DFT results

At the GW (G0W0 from HSE06) level, KRhTe2 in R-3m shows a computed bandgap energy of 1.6 eV. According to HSE06, BiTl2Ag3O6 in C2/m, No. 12 has a direction-averaged hole mass m_h (harmonic mean) of 2.360 m_e, a shear modulus (VRH average) of 23.16 GPa, a VRH Young's modulus of 64.62 GPa, a Γ-point frequency of the computational cell's topmost phonon branch of 551.7 cm-1, a Voigt-Reuss-Hill Poisson ratio ν_VRH of 0.395 and a longitudinal sound speed in the polycrystalline material of 3.967 km s⁻¹. At the PBEsol level, InGeGaTe3 in I4mm, No. 107 shows a lowest zone-center optical phonon frequency (negative if imaginary) of 19.75 cm-1. At the PBEsol level, In3KBr4 in Cmmm, No. 65 shows an elastic Debye temperature θ_D of 128.4 K. According to PBEsol, PbSnHfBa3O9 in P3m1, No. 156 has a total (electronic + ionic) dielectric constant of 34. According to r²SCAN, cubic aluminium nitride in F-43m, No. 216 (-1% uniaxial strain along [110]) has an energy difference ΔE with respect to the unstrained lattice of 1.134 meV atom⁻¹ and an applied uniaxial stress (σ > 0 for tension) of -3.512 GPa. At the r²SCAN+SOC level, Cu2InGaTe4 in I-4 shows a computed E_g (direct) of 0.408 eV. Experimentally, Cu2InGaTe4 (alloy, I-42d) has a band gap of 1.27 eV (film, optical absorption). At the evGW@r²SCAN level, AlAgSTe in I212121, No. 24 shows a computed bandgap energy of 2.3 eV. According to PBEsol, Ta2W2Ti in I4mm has a product of resistivity and electron mean free path in the ab plane of 4.806 10⁻¹⁶ Ω m², a ρ_0 × λ (∥ c) of 10.25 10⁻¹⁶ Ω m², a Voigt-Reuss-Hill Poisson ratio ν_VRH of 0.375, a longitudinal sound speed in the polycrystalline material of 4.344 km s⁻¹, a transverse elastic wave velocity in the polycrystal of 1.944 km s⁻¹ and an elastic Debye temperature θ_D of 256.8 K. According to CHGNet 0.3.0 (machine-learned potential), ilmenite-type NiMnO3 in R-3, No. 148 has an average volume per atom of 10 Å³ per atom. At the optB86b-vdW level, Sc4Sb3Se in Pm-3m, No. 221 shows a ΔH_f of -1.2 eV atom⁻¹. According to HSE06, Ga2Hf4CN in P-3m1, No. 164 (on the lattice of Ti4Ga2CN) has a computed bandgap energy of 0.0 eV. At the TM level, Mo4WTa in Cmmm, No. 65 shows a density of states N(E) averaged over approximately E_F ± 0.2 eV of 0.476 states/eV per atom. At the r²SCAN level, Al2GaScN4 in P-42m, No. 111 (+1% biaxial strain in the (001) plane) (remark: without LO-TO splitting) shows an ω_max(Γ) of 712 cm-1. According to r²SCAN+D4, H2InI2Br3 in P1, No. 1 has an alloy formation enthalpy from the P1 parent compounds H2InI5 and H2InBr5 of 10.89 meV atom⁻¹. At the HSE06 level, Zr4C2SSe in P-6m2, No. 187 shows a density of states N(E) averaged over approximately E_F ± 0.2 eV of 0.175 states/eV per atom, a shear modulus (VRH average) of 121.4 GPa, a VRH Young's modulus of 294.3 GPa, an elastic constant C11 of 307.1 GPa, an elastic constant C12 of 87.71 GPa and an elastic constant C13 of 103.4 GPa.